Computed values

We ran DFT (PBEsol) on CoPd (space group P4/mmm, tetragonal) (FM ordering) and found that its density of states within about 0.4 eV of the Fermi level is 1.296 states/eV per atom, its spin polarisation near the Fermi level is -74.40 % and its largest spin moment on one atom is 1.909 μB. In experiments on Co0.5Pd0.5 (alloy, Fm-3m), the ordered moment is 1.97 μB (for Co, magnetic diffuse neutron scattering).